compound & symmetry & system & theory & result & observed \\
\hline
O$_{2}$Si & P6$_{3}$22 & - & r2SCAN+D3(BJ) & average volume per atom 15.5 Å3/atom & O2Si (P3221): volume 12.58 Å³/atom (298 K, diffraction) \\
Br$_{6}$PTl$_{3}$ & Fm-3m & at p = 1 GPa & DFT (PBE) & length of lattice vector a 11.11 Å; mass density 5.446 g/cm3; average nearest-neighbour interatomic distance 2.876 Å; average Tl-site bond length (first coordination sphere) 3.746 Å & - \\
GaMn$_{2}$NNi & P4/mmm & - & DFT (PBEsol) & B$_{0}$ 220 GPa & - \\
Cu & Fm-3m & - & DFT (PBE) & C$_{44}$ 77.27 GPa; Poisson's ratio ν$_{H}$ in the Hill approximation 0.340; speed of sound (longitudinal, polycrystalline) 4.844 km s⁻¹; isotropic aggregate V$_{S}$ 2.384 km s⁻¹; θ$_{D}$ from elastic constants 347.5 K & C44 75 GPa (cubic, single crystal, 298 K), Poisson's ratio 0.355 (polycrystal, 99.9% purity), longitudinal speed of sound 4700 m/s (mean value), transverse speed of sound 2270 m/s (298 K, rolled), Debye temperature 315 K (fcc) \\
rock-salt BaTe & Fm-3m & - & DFT (PBEsol) & Poisson's ratio ν$_{H}$ in the Hill approximation 0.266; speed of sound (longitudinal, polycrystalline) 3.259 km s⁻¹; isotropic aggregate V$_{S}$ 1.841 km s⁻¹; θ$_{D}$ from elastic constants 175.7 K & - \\
cubic perovskite cesium cadmium fluoride & - & (001) in-plane biaxial strain of -1% & DFT (PBEsol) & calculated smallest valence-to-conduction band gap at the same k-point 4.484 eV & - \\
ordered InSe$_{0.25}$S$_{0.75}$ & P3m1 & - & PET-OMat-S+D3(BJ) (machine-learned potential) & G$_{H}$ 15.48 GPa; VRH-averaged elastic modulus E 39.70 GPa; C$_{11}$ 70.49 GPa; C$_{12}$ 25.71 GPa; C$_{13}$ 14.08 GPa; C$_{33}$ 39.68 GPa & - \\
ordered Ta$_{0.5}$Nb$_{0.5}$C & P-6m2 & biaxially strained by +1.6% in the (0001) plane & DFT-LDA & out-of-plane strain normal to (0001) -0.484 % & - \\